Simulation summary

crystal	space group	system	functional	remark	DFT-LDA atomic volume [Å³ per atom]	LDA formation energy [eV per atom]	experiment
zinc-blende HgSe	F$\bar{4}$3m, #216	compare: structure	DFT (LDA)	-	27.86	-0.184	volume 28.15 Å³/atom (diffraction), formation enthalpy -58.6 kJ/mol (sphalerite)
KVO3·H2O	Pna21	compare: mixture	DFT (LDA)	-	11.44	-2.089	-
Nd3CuAl5	P2/m	compare: mixture	DFT (LDA)	4f levels left out	21.25	-0.427	-
RhKP	P4/nmm, #129	compare: mixture	DFT (LDA)	-	24.79	-0.684	-
ZrPt5GaAl	I4mm	compare: mixture	DFT (LDA)	-	14.82	-0.949	-